| compound | symmetry | measured | method | mean atomic volume [Å³ per atom] |
|---|---|---|---|---|
| Al3Ag | Pm-3m | - | EAM (force field) | 16.7 |
| B2 ScCu | Pm-3m | volume = 17.26 Å³/atom (diffraction) | PET-MAD-S 1.6 (machine-learned potential) | 17.1 |
| BaFe2S4 | I4/m | - | DFT (LDA) | 18.7 |
| TeSe3 | Cmmm | - | PET-OMAD-S (machine-learned potential) | 23.8 |
| TiNb5W2C4 | Pm | - | DFT-PBEsol | 13.2 |
| O3-type NaRuO2 | - | volume = 10.84 Å³/atom (diffraction) | DFT-PBE | 11.1 |
| NbRuCoAl | P4mm | - | PET-OMat-S (machine-learned potential) | 14.1 |
| VCoSi | Pnma | volume = 12.23 Å³/atom (293 K, diffraction) | DFT-PBEsol | 11.7 |